With revPBE, we obtain for VNbTa2C2 [P3m1, No. 156] (1/1 SL) a volume per atom of 13.5 Å³/atom.
With PET-OMat-S (machine-learned potential), we obtain for SnPdCuAg [Pm, No. 6] a volume per atom of 16.7 Å³/atom.
Calculations on ordered TaTiSi1.5Ge0.5 [Pmmm, No. 47] (1/1 SL) with PBEsol yield a volume per atom of 15.1 Å³/atom.
As measured, Ge (Fd-3m) has a volume of 22.63 Å³/atom (diffraction). Calculations on diamond-cubic Ge [Fd-3m] with PBEsol yield a volume per atom of 22.8 Å³/atom.
Calculations on CuIr [P4/nmm] (2 + 2 superlattice) with PET-OMAD-S (machine-learned potential) yield a volume per atom of 12.9 Å³/atom.
With MACE-MPA-0 (machine-learned potential), we obtain for Cu2OS [P-4m2, No. 115] a volume per atom of 13.9 Å³/atom.
With r²SCAN, we obtain for TiTaSi4 [F222] a volume per atom of 14.2 Å³/atom.
Experimentally, Sn (I41/amd) has a volume of 27.05 Å³/atom (diffraction). Calculations on Sn [Fm-3m] with PBE yield a volume per atom of 27.9 Å³/atom.
With rigid-ion Morse (force field), we obtain for SnTiBa2O6 [P4/mmm, No. 123] a volume per atom of 13.4 Å³/atom.
With PBEsol, we obtain for GaAlO3 [Cm, No. 8] (1/1 SL) a volume per atom of 13.8 Å³/atom.
With Stillinger-Weber (force field), we obtain for ordered Cd0.5Zn0.5S [P-4m2, No. 115] a volume per atom of 22.2 Å³/atom.
With MACE-MPA-0 (machine-learned potential), we obtain for Cd2SrAs2 [P-3m1, No. 164] a volume per atom of 26.5 Å³/atom.
Calculations on SiGeS4 [Pbcm] (2 + 2 superlattice) with LDA yield a volume per atom of 23.1 Å³/atom.
With PBEsol, we obtain for ordered In0.5Ga0.5Sb [P3m1, No. 156] a volume per atom of 31.6 Å³/atom.
As measured, Cu3Se2 (P-421m) has a volume of 17.54 Å³/atom (diffraction). With PBEsol, we obtain for Cu3Se2 [P4mm, No. 99] a volume per atom of 16.2 Å³/atom.
With PBE, we obtain for ordered InNa0.5Li0.5O [P4/mmm, No. 123] (1/1 SL) a volume per atom of 15.8 Å³/atom.
With PBE, we obtain for CrFeCN [P3m1] (2 + 2 superlattice) a volume per atom of 9.7 Å³/atom.
With PBE+D3(BJ), we obtain for SnTiS2Se2 [P3m1, No. 156] a volume per atom of 21.8 Å³/atom.
Calculations on ordered PbSnSe0.5S0.5Te [P4/mmm, No. 123] (2/2 SL) with PBE yield a volume per atom of 31.6 Å³/atom.
Calculations on MoVTi [Imma, No. 74] with PET-OMAD-S (machine-learned potential) yield a volume per atom of 15.5 Å³/atom.
With PET-OMat-S (machine-learned potential), we obtain for PdCuNi2Co2 [P3m1, No. 156] (1/1 SL) a volume per atom of 11.9 Å³/atom.
With GFN1-xTB (tight binding), we obtain for ordered Al0.5Ga0.5P [P-4m2, No. 115] (1/1 SL) a volume per atom of 21.9 Å³/atom.
With PET-MAD-S 1.6 (machine-learned potential), we obtain for ordered TaSn0.5Si0.5C2 [P3m1, No. 156] (2/2 SL) a volume per atom of 13.7 Å³/atom.
With PBEsol, we obtain for ordered Si0.375Ge0.375Sn0.25 [Pc, No. 7] (2/2 SL) a volume per atom of 24.4 Å³/atom.